First-principles data

At the DFT (r2SCAN) level, Cu6SeS5 [Cm] shows an electronic density of states near the Fermi level (within about 0.4 eV) of 0.336 states/eV per atom.

According to DFT (r2SCAN), Ru2W2GeSi7 [Pm] has an electronic density of states near the Fermi level (within about 0.4 eV) of 0.209 states/eV per atom.

According to DFT (LDA), PtMnS2 [P-3m1] (remark: not the ground state) has an electronic density of states near the Fermi level (within about 0.4 eV) of 0.719 states/eV per atom and a largest local magnetic moment (spin contribution) of 2.238 μ_B.

At the DFT (PBE) level, CoLi8Se6 [P6_3cm] (remark: not the ground state) shows an electronic density of states near the Fermi level (within about 0.4 eV) of 0.432 states/eV per atom and a DOS spin polarization near EF of -0.10 %.

Experimentally, FePt (P4/mmm) has an ordered moment of 2.8 μB (for Fe, by neutron diffraction, on a bulk sample). At the WC level, fct FePt (remark: not the ground state) shows an electronic density of states near the Fermi level (within about 0.4 eV) of 1.054 states/eV per atom and a largest local magnetic moment (spin contribution) of 2.837 μ_B.

According to DFT (PBEsol), Ta3HfO8 [Cmmm] (remark: doubtful) has an electronic density of states near the Fermi level (within about 0.4 eV) of 0.803 states/eV per atom.

According to optB88-vdW, AlTi6SiC4 [P-6m2] (at 2 GPa) has an electronic density of states near the Fermi level (within about 0.4 eV) of 0.315 states/eV per atom.

At the DFT (PBE) level, Co6CdGe6 [P6/mmm] shows an electronic density of states near the Fermi level (within about 0.4 eV) of 0.628 states/eV per atom, a Voigt–Reuss–Hill shear modulus of 65.18 GPa, a VRH-averaged elastic modulus E of 171.7 GPa, an elastic constant C11 of 263.2 GPa, an elastic constant C12 of 96.59 GPa and an elastic constant C13 of 82.12 GPa.